Computed values

PBEsol predicts that Rb3SiTe3 (No. 12) has an atomic volume of 39.9 Å^3/atom.
r2SCAN gives Pd6AlBi (Amm2) an atomic volume of 15.9 Å^3/atom.
r2SCAN+rVV10 predicts that Hf4TiSe5Te5 (No. 156) (-1.5% uniaxial strain along [1-100]) has an atomic volume of 27.1 Å^3/atom.
r2SCAN predicts that Zr4NiPt3Ge4 (Pm) (-3% uniaxial strain along [010]) has an atomic volume of 16.6 Å^3/atom.
r2SCAN+D3(BJ) predicts that C10H6Br2N2O4 (No. 2) (at 2 GPa) has an atomic volume of 10.8 Å^3/atom.
PBEsol gives Ti3Co5Al2 (No. 123) an atomic volume of 12.1 Å^3/atom.
WC gives CsPbI3 (No. 63) an atomic volume of 44.1 Å^3/atom. Experiment gives CsPbI3 (Pnma) a volume of 47.46 Å³/atom (295 K, diffraction).
MACE-MPA-0 (machine-learned potential) gives Fe3Pt12Al (P4/mmm) an atomic volume of 15.0 Å^3/atom.
HSE06 gives Fe3Rh2PdNi6 (No. 25) an atomic volume of 12.2 Å^3/atom.
SCAN+rVV10 predicts that RhCoAl2 (No. 225) has an atomic volume of 12.1 Å^3/atom.
PBEsol predicts that La2Pt4Al3Si (No. 115) has an atomic volume of 18.8 Å^3/atom.
r2SCAN predicts that SrNiRuGe2 (No. 119) (-0.8% biaxial strain in the (100) plane) has an atomic volume of 18.4 Å^3/atom.
PBEsol gives In2AgP (Cmcm) an atomic volume of 21.3 Å^3/atom.
GFN1-xTB (tight binding) predicts that PbGeSi4N8 (No. 6) has an atomic volume of 12.6 Å^3/atom.
LDA predicts that hcp Fe (P63/mmc) has an atomic volume of 9.6 Å^3/atom. Measurements on Fe (Im-3m) find a volume of 11.64 Å³/atom (10 K, diffraction).
PBEsol predicts that B3Al4As6P (No. 44) has an atomic volume of 18.3 Å^3/atom.
PBEsol gives PbHg2Zn3Se6 (Pmm2) an atomic volume of 26.8 Å^3/atom.
r2SCAN gives Li2MgCdAs2 (No. 115) an atomic volume of 20.1 Å^3/atom.
rSCAN predicts that PtNi3SiGe (P-6m2) has an atomic volume of 12.4 Å^3/atom.
SevenNet-0 (machine-learned potential) predicts that BaAu3Si (No. 129) has an atomic volume of 24.0 Å^3/atom.
SevenNet-l3i5 (machine-learned potential) gives VIrRhCo (No. 47) (at 2 GPa) an atomic volume of 13.0 Å^3/atom.
r2SCAN predicts that Pt2Ti3Si4 (No. 156) has an atomic volume of 16.6 Å^3/atom.
r2SCAN+D3(BJ) gives delta-GaSe (+2.4% uniaxial strain along [1-100]) an atomic volume of 24.8 Å^3/atom. As measured, unstrained GaSe (P63mc) has a volume of 24.41 Å³/atom (diffraction).
PBEsol predicts that MnPt2Co3 (C2/m) has an atomic volume of 12.4 Å^3/atom.
PBEsol gives YAuTe2 (No. 164) an atomic volume of 26.8 Å^3/atom.
r2SCAN+rVV10 predicts that C30H12O4 (No. 2) (at 4 GPa) has an atomic volume of 8.1 Å^3/atom. Experiment gives C30H12O4 (P-1) at ambient pressure a volume of 9.64 Å³/atom (100 K, diffraction).
PBEsol gives MnPt9Au2 (No. 123) (+1.5% biaxial strain in the (100) plane) an atomic volume of 15.3 Å^3/atom.
r2SCAN gives hexagonal LiO (No. 194) (started as P63/mmc) an atomic volume of 7.9 Å^3/atom. As measured, LiO (P63/mmc) has a volume of 8.47 Å³/atom (diffraction).
BEEF-vdW gives FeIr3 (No. 221) an atomic volume of 14.1 Å^3/atom.
SCAN+rVV10 gives RuTeSe (No. 10) an atomic volume of 20.5 Å^3/atom.
PET-OMAD-S (machine-learned potential) gives InGaAl5As7 (No. 160) an atomic volume of 23.6 Å^3/atom.
PBEsol gives Mg3CdZn2Se6 (No. 8) an atomic volume of 25.2 Å^3/atom.